Simulation summary

rutile-type O2Os, 10 GPa by WC => mean density of states in a window of roughly ±0.2 eV centred on E_F 0.433 states/eV per atom
tetragonal F2Zn by mBJ => calculated direct band gap 6.572 eV [experiment: band gap = 7.0 eV]
zinc-blende ZnSe [F-43m], at 2 GPa by GLLB-SC => calculated energy band gap 2.54 eV [experiment: ZnSe (F-43m): band gap = 2.7 eV (p-type)]
cubic C4Ta3Ti [Pm-3m, cubic] by DFT (PBEsol) => mean density of states in a window of roughly ±0.4 eV centred on E_F 0.301 states/eV per atom, maximum zone-centre vibrational frequency of the computational cell 650.8 cm⁻¹
Heusler AlPd2Sc, lattice parameters set to ScPd2Ga values by DFT-LDA => calculated energy band gap 0.00 eV
zinc-blende CdSe [F-43m, cubic], (001) in-plane biaxial strain of +2.4%, no out-of-plane cell relaxation by PBE+D3(BJ) => energy relative to the unstrained structure 10.13 meV atom⁻¹, average in-plane stress (σ_xx + σ_yy)/2 (tensile > 0) 2.308 GPa
diamond (C) by WC => harmonic mean of the directional hole effective masses 0.347 m_e [experiment: hole mass = 0.75 m_e (diamond, 300 K, density-of-states)]
cubic CaF2 [Fm-3m, cubic], +1.5% uniaxial deformation along [001] by PBEsol+D3(BJ) => calculated direct band gap 7.528 eV [experiment: unstrained CaF2 (Fm-3m): smallest direct gap = 12.1 eV (far-UV reflectance)]
CaC2-type C2La, (001) in-plane biaxial strain of +2%, no out-of-plane cell relaxation by rev-vdW-DF2 => mean density of states in a window of roughly ±0.2 eV centred on E_F 0.351 states/eV per atom, Fermi-surface average of v_F 7.086 10⁵ m/s
Ru [Fm-3m] by DFT (PBEsol) => bulk modulus 343 GPa [experiment: Ru (P63/mmc): bulk modulus = 320.8 GPa (300 K)]
Ta2CuAl5 [P4/mmm] by EAM (force field) (remark: without LO-TO splitting) => highest optical phonon frequency at Γ 311 cm⁻¹
cubic LaZn [Pm-3m, cubic] by PET-OMat-S (machine-learned potential) => volume per atom 26.6 Å³/atom [experiment: volume = 26.37 Å³/atom (diffraction)]